Within DFT-r2SCAN, InGa$_2$N$_3$ [Cmc2$_1$, orthorhombic] (temperature: 300) is found to have a largest principal value of the r2SCAN BTE lattice thermal conductivity tensor at room temperature of 69.87 W/m-K, an isotropic average of the lattice thermal conductivity tensor at room temperature without isotopic disorder (phonon Boltzmann equation, r2SCAN meta-GGA) of 70.94 W/m-K, a four-phonon (4ph) share of scattering among the phonons responsible for heat transport at room temperature from the Peierls–Boltzmann equation in r2SCAN of 3.5 %, a phonon mean free path at 50% cumulative lattice thermal conductivity at room temperature (BTE, r2SCAN) of 448.4 nm, a lattice thermal conductivity κ$_a$ at room temperature from r2SCAN BTE calculations of 64.79 W/m-K and a lattice contribution to the thermal conductivity along b at room temperature (Boltzmann transport, r2SCAN meta-GGA) of 66.63 W/m-K.

Within PBE0, HfO2 [C2/m] is found to have a calculated band-gap energy of 6.7 eV. Experimentally, HfO2 (P21/c) has a band gap of 5.9 eV.

Within r2SCAN+rVV10, Tl$_2$PtI$_6$ [P2$_1$/c, monoclinic] is found to have a net spin moment of 0.0 μB/atom.

Within G0W0 with spin-orbit coupling, Sr$_3$CaB$_8$O$_{16}$ [P2, monoclinic] is found to have a calculated band-gap energy of 8.3 eV.

Within G₀W₀@r2SCAN, GeTaS$_3$ [Pnma, orthorhombic] (start: r²SCAN) is found to have a G0W0 quasiparticle lifetime of electrons 2 eV above the Fermi level of 3.4 fs, a hot-electron inelastic mean free path at 2 eV calculated with G0W0 of 0.7 nm, a G0W0 hole lifetime at 2 eV of 4.4 fs, a hot-hole inelastic mean free path λ$_h$ at 2 eV from one-shot GW of 1.1 nm and a hot-electron inelastic mean free path at 5 eV calculated with G0W0 of 0.4 nm.

BaGaGeSi$_4$ [Pnma, orthorhombic] was studied in DFT-r2SCAN, where its density ρ equals 4.40 g/cm^3, its cohesive energy per atom equals 4.13 eV/atom and its electronic DOS g(E$_F$) equals 0.142 per eV per atom.

Within isotropic Eliashberg theory in r2SCAN, rhombohedral CaC$_6$ is found to have a superconducting T$_c$ within the isotropic approximation to Eliashberg theory of 13.4 K. In the lab, it shows a superconducting temperature of 11.5 K.

Within r2SCAN+rVV10, CaPt$_2$B [P6$_2$22, hexagonal] is found to have a heat of formation of -0.8 eV/atom.

MgZnO2 [P3m1] was studied in DFT-HSE06, where its calculated smallest direct gap equals 3.53 eV, its density ρ equals 4.26 g/cm^3 and its E$_{compound}$ − E$_{competing}$ phases equals 42 meV per atom. Measurements on MgZnO2 (alloy, P63mc) find a band gap of 4.5 eV (film).

Ba$_3$AlN$_3$ [P2$_1$/c, monoclinic] (temperature: 300) was studied in derived from AMSET without the carriers' screening of phonons (r2SCAN's bands fitted to HSE06's, with spin-orbit coupling), and from the phonons' Boltzmann equation (r2SCAN), where its dimensionless figure of merit at 900 K, optimised over electron concentration, with the phonon thermal conductivity scaled from 300 K equals 0.35.

Within the RPA on formation and cohesion (on r2SCAN's orbitals), Mg$_2$Ni$_9$Ga$_8$ [R-3m, rhombohedral] is found to have a random-phase-approximation (RPA) formation energy of -0.39 eV/atom and a RPA cohesive energy of 3.70 eV/atom.

Within r2SCAN+rVV10, InSCl [P3m1, trigonal] is found to have a bulk modulus B$_0$ of 26 GPa.